Calculated properties

[PET-OMAD-S (machine-learned potential)] orthorhombic CdPt2Ca2 (Immm, #71): average volume per atom = 21.7 Å3/atom
[r²SCAN] tetragonal GaAlZnLaGe (P4mm, #99), 1/1 SL: average volume per atom = 20.0 Å3/atom
[MACE-MPA-0+D3(BJ) (machine-learned potential)] tetragonal SnCa2BaO (P4/mmm, #123): average volume per atom = 25.7 Å3/atom
[PET-OMat-S (machine-learned potential)] tetragonal Ni3Ir2 (I4/mmm, #139): average volume per atom = 12.4 Å3/atom
[r2SCAN+rVV10] MnSnNi6 (P4/mmm), 1 + 1 superlattice (remark: doubtful): average volume per atom = 11.8 Å3/atom
[r²SCAN] trigonal GaAlCu3NiHf2 (P3m1, #156), 2/2 SL: average volume per atom = 14.7 Å3/atom
[PET-OMat-S (machine-learned potential)] tetragonal InAlAg2La (I4mm, #107), 1/1 SL: average volume per atom = 23.4 Å3/atom
[HSE] trigonal Pd2Lu2Li2SiGe (P3m1, #156), 3/3 SL: average volume per atom = 16.2 Å3/atom
[GGA-PBEsol] tetragonal PtCeSi (I41md, #109): average volume per atom = 20.2 Å3/atom
[WC] monoclinic Ti6GeSb (C2/m, #12), 2/2 SL: average volume per atom = 16.4 Å3/atom
[vdW-DF-C09] hcp Ta: average volume per atom = 18.2 Å3/atom; vs measured: Ta (P-421m): volume 18.41 Å³/atom (diffraction)
[SevenNet-0 (machine-learned potential)] hexagonal Ti2Sb (P63/mmc, #194): average volume per atom = 18.4 Å3/atom
[GGA-PBEsol] orthorhombic GaInAsSb (P2221, #17): average volume per atom = 28.4 Å3/atom
[r2SCAN+SOC] tetragonal Ru3WTi2Ta2 (P4/mmm, #123), 4/4 SL: average volume per atom = 15.4 Å3/atom
[SevenNet-0 (machine-learned potential)] orthorhombic KRbO2 (Aem2, #39), 1/1 SL: average volume per atom = 21.3 Å3/atom
[SevenNet-0 (machine-learned potential)] La2Pd2Ga4SiGe (Pmn21), 2 + 2 superlattice (remark: doubtful: the cells may differ in a second way, such as a distortion that only some of them made, so their differences needn't come from the stated change): average volume per atom = 20.0 Å3/atom
[GGA-PBEsol] orthorhombic Au5Ag5Pt2 (Pmmm, #47), 1/1 SL: average volume per atom = 16.4 Å3/atom
[GGA-PBEsol] PbZr3 (I4/mmm): average volume per atom = 22.2 Å3/atom
[HSE] Yb2PdPtSb2 (Pmn21), 2 + 2 superlattice: average volume per atom = 24.3 Å3/atom
[LDA] 2H-GeC: average volume per atom = 11.7 Å3/atom
[PET-MAD-S 1.6 (machine-learned potential)] monoclinic V2GaInO8 (P2, #3), 1/1 SL: average volume per atom = 10.3 Å3/atom
[GGA-PBEsol] hexagonal GaZnTi4N2 (P-6m2, #187), 1/1 SL: average volume per atom = 12.7 Å3/atom
[LDA] hexagonal CoMnSi (P63/mmc, #194): average volume per atom = 10.5 Å3/atom; vs measured: CoMnSi (Pnma): volume 12.34 Å³/atom (diffraction)
[GGA-PBEsol] rutile NbO2 (P42/mnm, #136): average volume per atom = 11.7 Å3/atom; vs measured: NbO2 (I41/a): volume 11.68 Å³/atom (diffraction)
[GGA-PBEsol] monoclinic Cu2LaCaSi2Ge2 (Cm, #8), 2/2 SL: average volume per atom = 18.4 Å3/atom
[MACE-MPA-0 (machine-learned potential)] Ga4AsPSb2 (R-3m), 2 + 2 superlattice: average volume per atom = 20.9 Å3/atom
[r²SCAN] orthorhombic GaPdCoSr (Pmm2, #25), 1/1 SL: average volume per atom = 21.3 Å3/atom
[GGA-PBEsol] MoWSiGe3 (Amm2), 1 + 1 superlattice: average volume per atom = 14.5 Å3/atom
[GGA-PBEsol] tetragonal Pt2FeV (P4/mmm, #123) (remark: doubtful): average volume per atom = 13.5 Å3/atom
[r2SCAN+rVV10] VMoNi4 (Pmmn), 2 + 2 superlattice: average volume per atom = 11.5 Å3/atom
[PET-OMAD-S+D3(BJ) (machine-learned potential)] orthorhombic Zn2Mg2SSe3 (Fmm2, #42), 1/1 SL: average volume per atom = 22.6 Å3/atom
[r²SCAN] monoclinic Mg4HgCdS2Te3Se (Cm, #8), 1/1 SL: average volume per atom = 29.2 Å3/atom